HfSiO4 (I41/amd): theory against experiment

Lattice thermal conductivity at 300 K
- measured: 13.3 W/(m K) (thermal conductivity, polycrystal, 97.6% dense, 303 K, laser flash and hot disk)
- measured: 11 W/(m K) (thermal conductivity, polycrystal, 295 K)
- calculated, Boltzmann equation in PET-MAD, on a structure that the potential relaxed and DFT didn't, by the Boltzmann equation in a learned potential: 21.42 W/(m K)